Calculated properties

We ran r²SCAN+rVV10 on TlSbSe2 in P21/m and found that its volume is 28 Å³/atom. When TlSbSe2 (Cmmm) is measured, the volume is 28.21 Å³/atom (diffraction). We ran linear response in r²SCAN on Nb4CoBe in P4/mcc and found that its electron-phonon coupling λ is 1.00. When SrRh4Ga6 in P-6m2, #187 is calculated with r²SCAN, the width of the hyperbolic range of photon energy is 0.00 eV, the chroma C* is 3, the lightness L* is 82, the redness a* is 2, the yellowness b* is 3 and the least plasma energy over polarisations is 3.29 eV. When Na2BeSi2O6 in I-42m, #121 is calculated with r²SCAN, the density is 2.02 g/cm³ and the cohesive energy is 5.69 eV/atom. In experiments on Na2BeSi2O6 (chkalovite, Fdd2), the density is 2.662 g/cm³. When gallium arsenate (GaAsO4) in P2_1/c, #14 is calculated with r²SCAN+rVV10 with independent particles and HSE06's gap, where absorption reaches 1 per μm (remark: 0.71 eV above the gap), the photon energy at which absorption reaches 1 per μm is 3.92 eV. When MgOs2Si in Fm-3m, #225 is calculated with GGA-PBEsol, the magnetic moment is 0.0 μB/atom. When ZrAs in Fm-3m is calculated with PBEsol, at 300 K with vibrations, the volume at 300 K with vibrations by PBEsol is 19.91 Å³ per atom. Experimentally, ZrAs (P63/mmc) has a volume of 20.16 Å³/atom (diffraction). We ran optB86b-vdW on demicheleite-(Cl) (bismuth sulfochloride) in Pnma, #62 and found that its density is 5.96 g/cm³ and its energy above competing phases is -37 meV/atom. In the lab, it shows a density of 6.04 g/cm³ (298 K, X-ray). When Ag2ZrBr6 in P-31m, #162 is calculated with an optimally tuned hybrid with spin-orbit coupling, the computed band gap is 3.8 eV. When Fr2YAcS4 in R-3m, #166 is calculated with r²SCAN, the static dielectric constant is 13. When MgAl6Si4 in R-3c, #167 is calculated with r²SCAN, the width of the hyperbolic range of photon energy is 0.00 eV, the chroma C* is 1, the lightness L* is 93, the redness a* is -1, the yellowness b* is 1 and the least plasma energy over polarisations is 3.74 eV. When NaBiTe2 in R-3m, #166 (temperature: 600, carriers: holes, doping: 19) is calculated with strained cells' stresses (r²SCAN+rVV10), the longitudinal modulus, as AMSET was given it is 58 GPa. When KCuSnSe3 in P222_1, #17 is calculated with r²SCAN, the electron effective mass is 0.20 m_e. We ran optB86b-vdW on indium monosulfide (InS) in C2/m, #12 and found that its volume is 23 Å³/atom. As measured, InS (Pnnm) has a volume of 23.29 Å³/atom (diffraction). We ran GGA-PBEsol on LiMoO3 in Imm2, #44 and found that its formation energy is -2.1 eV/atom. We ran r²SCAN+rVV10 on LiBr·H2O in Pmma, #51 and found that its computed band gap is 5.1 eV. We ran r²SCAN on Sr2Mg(BO3)2 in C2/m, #12 and found that its hole mass in the heaviest direction is 25.23 mₑ, its holes' distance to the next band at their edge is 0.13 eV, its electrons' least distance to the next band, among the states near their edge is 0.35 eV and its holes' least distance to the next band, among the states near their edge is 0.00 eV. We ran derived from perturbation theory for the dielectric response (r²SCAN) on Pb5Po3Se2 in R-3m, #166 and found that its largest principal refractive index is 5.19 and its mean Born charge of Pb is 5.82 e. When NaCuTe in Pnma, #62 is calculated with r²SCAN, the volume is 22 Å³/atom. Measurements on NaCuTe (P4/nmm) find a volume of 22.73 Å³/atom (diffraction). When CaTi2O4-type magnesium chromite is calculated with r²SCAN+U, the density is 4.87 g/cm³ and the energy above competing phases is 97 meV/atom. Measurements on MgCr2O4 (spinel, Fd-3m) find a density of 4.43 g/cm³ (calculated X-ray density). We ran Boltzmann equation in PET-MAD, on a structure that the potential relaxed and DFT didn't on BiScO4 in Cmmm, #65 (temperature: 300) and found that its share of the lattice thermal conductivity that is tunnelling between modes at 300 K by the Boltzmann equation in a learned potential is 1 %, its share of the heat-carrying phonons' scattering that is by four-phonon collisions at 300 K by the Boltzmann equation in a learned potential is 5 % and its free path beyond which half of the heat is carried at 300 K by the Boltzmann equation in a learned potential is 50.0 nm. We ran the Bethe-Salpeter equation (on r²SCAN's bands) on CuPO2F2 in Cmcm, #63 and found that its binding energy of the lowest singlet exciton by the Bethe-Salpeter equation is 1.454 eV, its height of the first bright exciton above the lowest singlet is 627 meV, its total oscillator strength of the first bright exciton is 3.46 per nm³, its best-polarised oscillator strength of the first bright exciton is 10.4 per nm³ and its height of the lowest singlet exciton above the lowest triplet is 815.0 meV. When KYO2 in P6_3/mmc, #194 is calculated with a calculation of effective masses (r²SCAN on HSE06's structure, without spin-orbit coupling), the mean hole mass is 3.36 mₑ, the density-of-states mass of the electrons is 1.71 mₑ, the electron mass in the lightest direction is 0.75 mₑ, the electron mass in the heaviest direction is 0.80 mₑ, the electrons' distance to the next band at their edge is 0.77 eV and the density-of-states mass of the holes is 10.93 mₑ. We ran PBEsol with the coupling to phonons on Mg2IrH4 in C2/m, #12 and found that its Sommerfeld coefficient γ is 3.44 mJ/(mol K²). When HfNi2Si2 in I4/mmm, #139 is calculated with r²SCAN, for the best-conducting or the mean polarisation (remark: above a zero of ε1 at 1.93 eV that is too damped to count), the energy of the lowest plasmon for the best-conducting or the mean polarisation is 18.83 eV. When yttrium oxyselenide (Y2O2Se) in P-3m1, #164 is calculated with r²SCAN, the magnetic moment is 0.0 μB/atom. When calcium cyanamide (CaCN2) in P6_3/mmc, #194 is calculated with r²SCAN, the magnetic moment is 0.0 μB/atom. When Li3Pd2Bi2 in P-4m2, #115 is calculated with r²SCAN, the volume is 19 Å³/atom. When Li2Al5F in I-4m2, #119 is calculated with r²SCAN, the magnetic moment is 0.0 μB/atom. We ran GGA-PBEsol on Lu2GeTe in R-3m, #166 and found that its resistivity at 300 K is 23 μΩ cm. When Sr3Sb2O3Te3 in R3m, #160 is calculated with r²SCAN+rVV10, the formation energy is -1.8 eV/atom. When potassium aluminum sulfate (KAl(SO4)2) in R-3, #148 is calculated with r²SCAN, the density is 2.81 g/cm³, the energy above competing phases is -31 meV/atom and the cohesive energy is 4.81 eV/atom. Measurements on KAl(SO4)2 (anhydrous alum, trigonal P321) find a density of 2.796 g/cm³.